Computed values

Q: What does HSE06 hybrid DFT give for KCuZrSe3 (Cmcm)?
A: The computed band gap is 1.02 eV.
Experiment gives it a band gap of 0.9 eV (powder, diffuse reflectance).

Q: What does an optimally tuned hybrid with spin-orbit coupling give for B₂GeLi₂O₈Ti (I4̄, no. 82)?
A: The computed band gap is 7.35 eV.

Q: What does HSE06 hybrid DFT give for IrSSb (Pmn2₁, no. 31)?
A: The computed band gap is 1.28 eV.

Q: What does HSE06 hybrid DFT give for Sr2ThMn2As4 (C2/m)?
A: The computed band gap is 0.72 eV.